DFT results

With HSE06, we obtain for VAu4 (C2/m) (+1% biaxial strain in the (100) plane) a volume per atom of 17.4 Å³/atom.
Experimentally, WO3 (P21/c) has a volume of 13.24 Å³/atom (diffraction). With PET-MAD-S 1.6 (machine-learned potential), we obtain for WO3 (R-3c, rhombohedral) a volume per atom of 13.3 Å³/atom.
Experimentally, MoNi3 (Pmmn) has a volume of 11.90 Å³/atom (diffraction). With vdW-DF3-opt1, we obtain for MoNi3 (P63/mmc) a volume per atom of 11.4 Å³/atom.
With EAM (force field), we obtain for TiAu4 (Pnma, orthorhombic) (+1.5% equibiaxial strain in (001)) a volume per atom of 17.7 Å³/atom.
Calculations on Ni2GeO4 (Fd-3m, cubic) with r2SCAN yield a volume per atom of 9.9 Å³/atom.
Calculations on MgVF6 (C2/m, monoclinic) (-2% equibiaxial strain in (100)) with r2SCAN yield a volume per atom of 12.7 Å³/atom.
Calculations on Ca2ZrTaO6 (Fm-3m, cubic) with PBEsol yield a volume per atom of 13.2 Å³/atom.
With MACE-MPA-0 (machine-learned potential), we obtain for NbW3Mo (Fmm2, orthorhombic) ([010] axis strained uniaxially by +1%) a volume per atom of 16.4 Å³/atom.